First-principles data

With PBEsol, we obtain for NaGaSe2 (P-3m1) (using the NaAlSe2 cell parameters) a theoretical direct gap Eg,dir of 1.227 eV.

Calculations on SrCaSc4O8 (F-43m) with HSE06 yield a theoretical direct gap Eg,dir of 5.775 eV.

Calculations on Hf3Se4Te2 (C2/m) with HISS yield a theoretical direct gap Eg,dir of 1.091 eV.

With TPSSh, we obtain for Cd2Zn2STe2Se (Pm) a theoretical direct gap Eg,dir of 0.938 eV.

Calculations on Ba2AgCuAs2 (P-6m2) with r²SCAN yield a theoretical direct gap Eg,dir of 0.339 eV.

Calculations on CaBi2HfO6 (R3) (-2.4% (0001) biaxial strain) with LDA yield a theoretical direct gap Eg,dir of 3.251 eV.

With PBEsol, we obtain for Hg2Cd3S5 (R3m) (on the lattice of Hg2Zn3S5) a theoretical direct gap Eg,dir of 0.452 eV.

With HSE06, we obtain for CdSnS2 (C2/m) (using the PbSnS2 cell parameters) a theoretical direct gap Eg,dir of 1.330 eV.

With evGW0@r²SCAN, we obtain for Cu2InScO4 (C2/m) (using the Cu2InAlO4 cell parameters) a theoretical direct gap Eg,dir of 3.154 eV.

With optB88-vdW, we obtain for K2S2O5 (P21/m) a theoretical direct gap Eg,dir of 3.558 eV.

With HSE06, we obtain for stannite-type CuZn2InS4 ([110] axis strained by +2.4%, remaining dimensions unchanged) a theoretical direct gap Eg,dir of 1.942 eV, an E_strain of 4.337 meV atom⁻¹ and a uniaxial stress (tension positive) of 2.741 GPa.

With PBEsol, we obtain for Li2InGaSe4 (I-4) (at 8 GPa) a theoretical direct gap Eg,dir of 2.233 eV.

With HSE06, we obtain for Ga3P2Sb (I-4m2) (+2.4% (001) biaxial strain, out-of-plane dimension fixed) a theoretical direct gap Eg,dir of 1.065 eV. Measurements on Ga3P2Sb (alloy, F-43m) find a band gap of 1.7 eV (film, spectroscopic ellipsometry).

With HSE06, we obtain for B2NP (Pmc21) a theoretical direct gap Eg,dir of 1.964 eV.

With HSEsol+SOC, we obtain for Ga2AlInAs3Sb (Cm) (+2% (100) biaxial strain) a theoretical direct gap Eg,dir of 0.650 eV, an E_strain of 9.225 meV atom⁻¹ and a mean in-plane stress σ∥ (positive = tensile) of 2.859 GPa.

Calculations on gamma-InSe (sheared by +1.12% between the [1-100] and [11-20] axes) with LDA yield a theoretical direct gap Eg,dir of 0.199 eV. In the lab, unstrained InSe (rhombohedral, R3m) shows a smallest direct gap of 1.35 eV.

Calculations on CsNaCd2Sb2 (P-3m1) with LAK yield a theoretical direct gap Eg,dir of 0.232 eV.

Calculations on chalcopyrite CuGaSe2 (I-42d) (+1% (100) biaxial strain, out-of-plane dimension fixed) with PBEsol (remark: doubtful: the gap is so narrow that the bands may be crossed or inverted) yield a theoretical direct gap Eg,dir of 0.045 eV. Experimentally, unstrained CuGaSe2 (I-42d) has a band gap of 1.63 eV.

Calculations on HgCd4SSe4 (R3m) with HSE06 yield a theoretical direct gap Eg,dir of 0.939 eV.

Calculations on Ca3BAsO3 (P63/mmc) with r²SCAN50 yield a theoretical direct gap Eg,dir of 5.212 eV.

Calculations on MgCdZnO3 (P3m1) with MN15-L yield a theoretical direct gap Eg,dir of 0.908 eV.

Calculations on SrPbSn2O6 (R3) (+0.8% strain applied along the [0001] axis) with HSE06 yield a theoretical direct gap Eg,dir of 3.924 eV.

With DD-RSH-CAM, we obtain for K2CdSnS4 (C2) a theoretical direct gap Eg,dir of 3.814 eV.

With HSE06, we obtain for ZnTiF6 (R-3) a theoretical direct gap Eg,dir of 6.577 eV.

With DD-r²SCANH, we obtain for PtZr2S3Se3 (P3m1) a theoretical direct gap Eg,dir of 1.695 eV.

With PBE0, we obtain for CuAlCl4 (I-4) a theoretical direct gap Eg,dir of 5.424 eV. In the lab, CuAlCl4 (P-42c) shows an optical gap of 4.39 eV (powder, diffuse reflectance).

Calculations on CsIrSe2 (R-3m) (using the CsIrS2 cell parameters) with HSE06 yield a theoretical direct gap Eg,dir of 2.166 eV.

With r²SCAN50, we obtain for Zn3SeTe2 (P63mc) a theoretical direct gap Eg,dir of 3.995 eV.

Calculations on Y2W2O9 (P-1) with HSE06 yield a theoretical direct gap Eg,dir of 4.436 eV.

Calculations on BiGaO3 (Cm) (at a pressure of 12 GPa) with PBEsol yield a theoretical direct gap Eg,dir of 2.579 eV.

Calculations on KLiSe (P4/nmm) (at a pressure of 4.5 GPa) with WC yield a theoretical direct gap Eg,dir of 3.112 eV.

Calculations on CaS2 (I4/mcm) (using the SrS2 cell parameters) with HSE06 yield a theoretical direct gap Eg,dir of 2.991 eV.